First-principles data

Al₂SbAs (P4̄m2)
functional: PET-OMat-S (machine-learned potential)
B_0: 57 GPa

TaWGe2 (R-3m)
functional: PET-OMAD-S (machine-learned potential)
B_0: 173 GPa

Ge-I
functional: LDA
B_0: 73 GPa
experimental value: bulk modulus = 76 GPa (isotropic aggregate from single-crystal data)

bcc W
functional: revPBE
B_0: 299 GPa
experimental value: bulk modulus = 323 GPa